{"compound": "tokyoite (Ba2MnV2O8(OH))", "method": "r2SCAN+U", "shortest O–H distance [Å]": 1.00, "shortest V–O distance [Å]": 1.67, "shortest Mn–O distance [Å]": 1.93, "shortest Ba–O distance [Å]": 2.68}
{"compound": "tetragonal Ca2Rh3CuSb4", "space_group": "P-4m2", "method": "r2SCAN meta-GGA", "volume [Å³ per atom]": 21.4}
{"compound": "Lu(IO3)3", "space_group": "P21/c", "method": "r2SCAN + spin-orbit coupling", "spin splitting ΔE_VB [meV]": 0.00, "k-linear spin-splitting coefficient of the valence band [eV Å]": 0.00, "spin splitting of the conduction band [meV]": 0.00, "conduction-band spin-splitting coefficient α [eV Å]": 0.00}
{"compound": "orthorhombic Sr6Au2Ga", "space_group": "Fmmm", "method": "r2SCAN+rVV10", "abs. cross section per particle volume (small sphere in water, 400–700 nm) [μm²/μm³]": 51, "abs. cross section per particle volume (small sphere in water, 700–1350 nm) [μm²/μm³]": 8.1}
{"compound": "monoclinic La8IrZn2", "space_group": "C2/m", "method": "r2SCAN meta-GGA", "Zn 3d orbital occupancy per atom": 9.9, "occupied Zn 3d band center relative to the Fermi level [eV]": -7.08}
{"compound": "Sr2Pd2Pt2P3", "space_group": "I-4m2", "method": "r2SCAN meta-GGA", "abs. cross section per particle volume (small sphere in water, 400–700 nm) [μm²/μm³]": 19, "abs. cross section per particle volume (small sphere in water, 700–1350 nm) [μm²/μm³]": 7.5}
{"compound": "monoclinic Li2YBiTe4", "space_group": "P2/m", "method": "r2SCAN shifted to the HSE06 gap + spin-orbit coupling", "refractive index extrapolated to infinite wavelength": 3.45, "high-frequency dielectric constant ε_∞": 11.9, "n(589 nm)": 4.38, "birefringence Δn at long wavelengths": 0.205, "Δn(589 nm)": 0.615, "optical absorption edge at 1 μm⁻¹ (direct transitions only) [eV]": 1.42}
{"compound": "orthorhombic Mg2HfPd3", "space_group": "Cmmm", "method": "r2SCAN meta-GGA", "5d-projected local density of states at the Fermi level per eV per hafnium atom": 0.83, "4d-projected local density of states at the Fermi level per eV per palladium atom": 0.18}
{"compound": "tetragonal AcInBi2", "space_group": "P4/mmm", "method": "r2SCAN+rVV10", "calculated band gap [eV]": 0.00}
{"compound": "ErS2", "space_group": "P21/c", "method": "r2SCAN meta-GGA", "S–S nearest-neighbor distance [Å]": 2.15, "shortest Er–S distance [Å]": 2.74}
{"compound": "rhombohedral Yb2FeAl3", "space_group": "R-3m", "system": "57Fe Mössbauer spectrum", "method": "r2SCAN meta-GGA", "Fe isomer shift relative to α-Fe [mm/s]": 0.17, "Fe quadrupole splitting [mm/s]": -0.18, "EFG V_zz (Fe) [×10²¹ V/m²]": -1.08, "iron electric field gradient (EFG) asymmetry parameter": 0.00, "μ_spin in the Fe atomic sphere [μB]": 2.85}
{"compound": "monoclinic CaScAg6", "space_group": "C2/m", "method": "r2SCAN meta-GGA", "width of the hyperbolic frequency range [eV]": 0.00, "mean ε2 over 800–2500 nm (interband only, no Drude term)": 37}
{"compound": "orthorhombic Sr2ZnSnS5", "space_group": "Cmc2_1", "method": "r2SCAN shifted to the HSE06 gap", "calculated absorption onset energy minus bandgap [eV]": 0.32, "optical absorption edge at 10 μm⁻¹ (direct transitions only) [eV]": 3.07, "α at 589 nm (direct transitions only) [per μm]": 1.7, "ideal PCE at 0.5 μm absorber thickness (direct transitions only) [%]": 23.4}
{"compound": "orthorhombic VRuIrPt", "space_group": "Pmmm", "method": "r2SCAN meta-GGA", "V 3d orbital occupancy per atom": 3.8, "occupied V 3d band center relative to the Fermi level [eV]": -2.59, "Ru 4d orbital occupancy per atom": 7.3, "occupied Ru 4d band center relative to the Fermi level [eV]": -2.97, "Ir 5d orbital occupancy per atom": 7.9, "occupied Ir 5d band center relative to the Fermi level [eV]": -3.66}
{"compound": "cubic Ra2CaOsO6", "space_group": "Fm-3m", "method": "r2SCAN meta-GGA", "ω_p [eV]": 0.80, "root-mean-square Fermi velocity [×10⁵ m/s]": 0.86, "ρ·λ [×10⁻¹⁶ Ω m²]": 76.0}
{"compound": "monoclinic Rb2LiVCl6", "space_group": "C2/m", "method": "r2SCAN+U", "elastic stiffness constant C46 [GPa]": -0.6}
{"compound": "monoclinic BaCaTiO4", "space_group": "P2_1/m", "method": "HSE06 hybrid DFT", "calculated band gap [eV]": 5.69}
{"compound": "barite-type calcium sulfate", "space_group": "Pnma", "method": "HSE06 hybrid DFT", "calculated band gap [eV]": 8.14}
{"compound": "orthorhombic NiRh4Ga3", "space_group": "Pmmm", "method": "r2SCAN meta-GGA", "density of electronic states at ε_F [per eV per atom]": 0.32}
{"compound": "tetragonal Ca2PtAl4Ge2", "space_group": "I4/mmm", "method": "r2SCAN meta-GGA", "abs. cross section per particle volume (small sphere in water, 400–700 nm) [μm²/μm³]": 8.3, "abs. cross section per particle volume (small sphere in water, 700–1350 nm) [μm²/μm³]": 4.1}
{"compound": "tetragonal Ruddlesden–Popper Ca3Mn2O7", "measured": "Ca3Mn2O7 (Cmc21): band gap = 1.29 eV (polycrystal, 295 K, diffuse reflectance)", "method": "HSE06 hybrid DFT", "calculated min. direct gap [eV]": 2.37}
{"compound": "trigonal Rh3Sn2", "space_group": "P-3m1", "method": "r2SCAN meta-GGA", "Rh 4d orbital occupancy per atom": 8.5, "occupied Rh 4d band center relative to the Fermi level [eV]": -2.28, "Sn 5s orbital occupancy per atom": 1.3, "occupied Sn 5s band center relative to the Fermi level [eV]": -8.25, "Sn 5p orbital occupancy per atom": 2.5, "occupied Sn 5p band center relative to the Fermi level [eV]": -3.83}
{"compound": "tetragonal ErFe4Al8", "space_group": "I4/mmm", "method": "r2SCAN meta-GGA", "abs. cross section per particle volume (small sphere in water, 400–700 nm) [μm²/μm³]": 15, "abs. cross section per particle volume (small sphere in water, 700–1350 nm) [μm²/μm³]": 5.6}
{"compound": "orthorhombic Y2NiRuZn", "space_group": "Imm2", "method": "r2SCAN meta-GGA", "EFG V_zz (Y) [×10²¹ V/m²]": -6.26, "yttrium electric field gradient (EFG) asymmetry parameter": 0.82, "EFG V_zz (Ni) [×10²¹ V/m²]": -4.42, "nickel electric field gradient (EFG) asymmetry parameter": 0.98, "magnitude of C_Q(Ni) [MHz]": 17.3, "frequency of the uppermost Ni NQR line [MHz]": 9.97}
{"compound": "monoclinic ordered Sr0.5Ca0.5SbAs", "space_group": "Pm", "method": "r2SCAN+rVV10", "elastic stiffness constant C46 [GPa]": 1.7}
{"compound": "La2ZrIr4Ga3", "space_group": "P-4m2", "method": "r2SCAN meta-GGA", "elastic shear modulus [GPa]": 36.8, "elastic modulus (E) [GPa]": 101, "Poisson's ratio (μ)": 0.38, "ρ_calc [g cm⁻³]": 11.3, "K [GPa]": 136, "universal elastic anisotropy (A_U)": 0.60}
{"compound": "VWNi6", "space_group": "Pmm2", "method": "r2SCAN meta-GGA", "elastic stiffness constant C11 [GPa]": 447, "elastic stiffness constant C12 [GPa]": 139, "elastic stiffness constant C13 [GPa]": 165, "elastic stiffness constant C22 [GPa]": 454, "elastic stiffness constant C23 [GPa]": 181, "elastic stiffness constant C33 [GPa]": 417}
{"compound": "Fr2Mg2Po3", "space_group": "C2/m", "method": "r2SCAN+rVV10", "hole effective mass along the b axis [m0]": 0.45, "effective mass of holes at an angle of 18° to [101] [m0]": 5.0, "effective mass of holes at an angle of 12° to [10−1] [m0]": 8.3}
{"compound": "monoclinic RbTlGa2I4", "space_group": "P2/m", "method": "r2SCAN+rVV10", "effective electron mass m*_e (∥ [101]) [m0]": 0.23, "electron effective mass along the b axis [m0]": 0.29, "effective electron mass m*_e (∥ [10−1]) [m0]": 0.87}
{"compound": "C12H17Cl2N2O3Re", "space_group": "P1", "method": "r2SCAN+rVV10", "effective mass of holes at an angle of 10° to [111] [m0]": 16}
{"compound": "triclinic C27H26O5S", "space_group": "P1", "method": "r2SCAN+rVV10", "C 2p orbital occupancy per atom": 2.8, "occupied C 2p band centre relative to the VBM [eV]": -4.92, "H 1s orbital occupancy per atom": 0.7, "occupied H 1s band centre relative to the VBM [eV]": -5.54, "O 2p orbital occupancy per atom": 4.3, "occupied O 2p band centre relative to the VBM [eV]": -4.07}
{"compound": "monoclinic SnNSe", "space_group": "P2_1/c", "method": "r2SCAN+rVV10", "electron mass parallel to the c-axis [m0]": 0.14, "electron effective mass along the b axis [m0]": 0.15, "effective electron mass along a* [m0]": 32}